Computed values

hcp holmium (space group P63/mmc, No. 194) was studied in revPBE+D3, where its volume equals 30.1 Å3/atom. Experimentally, Ho (P63/mmc) has a volume of 31.12 Å³/atom (diffraction).
cubic germanium telluride was studied in PBE, where its volume equals 27.2 Å3/atom. Measurements on GeTe (Fm-3m) find a volume of 27.27 Å³/atom (diffraction).
galena (lead sulfide) was studied in PBE+D3, where its volume equals 26.1 Å3/atom. In experiments on PbS (Fm-3m), the volume is 26.06 Å³/atom (250 K, diffraction).
GdAgGe (space group P-62m, No. 189) was studied in B3LYP, where its volume equals 22.2 Å3/atom. As measured, it has a volume of 20.92 Å³/atom (diffraction).
Within MS2, calciotantite (CaTa4O11) is found to have a volume of 12.8 Å3/atom. Experimentally, it has a volume of 12.81 Å³/atom (diffraction).
Within BLYP, aluminum chloride (AlCl3) (space group C2/m, No. 12) (remark: it relaxed far from the starting structure) is found to have a volume of 43.1 Å3/atom. In the lab, it shows a volume of 22.09 Å³/atom (diffraction).
indium antimonide-I was studied in rVV10, where its volume equals 36.9 Å3/atom. Experimentally, InSb (F-43m) has a volume of 33.85 Å³/atom (diffraction).
Within r²SCAN+D3, B2 TiFe is found to have a volume of 12.5 Å3/atom. As measured, it has a volume of 13.18 Å³/atom (diffraction).
cadmium antimonide (CdSb) (space group Pbca, No. 61) was studied in r²SCAN+rVV10, where its volume equals 28.8 Å3/atom. When CdSb (Pbca) is measured, the volume is 28.46 Å³/atom (diffraction).
1T-TiS2 (space group P-3m1) was studied in r²SCAN0, where its volume equals 20.4 Å3/atom. When TiS2 (P-3m1) is measured, the volume is 18.96 Å³/atom (diffraction).
osmium sesquisilicide (Os2Si3) (space group Pbcn, No. 60) was studied in rev-vdW-DF2, where its volume equals 14.2 Å3/atom. As measured, it has a volume of 13.74 Å³/atom (diffraction).
CeCu2Si2 (space group I4/mmm) was studied in vdW-DF2, where its volume equals 18.1 Å3/atom. Measurements on it find a volume of 16.59 Å³/atom (198 K, diffraction).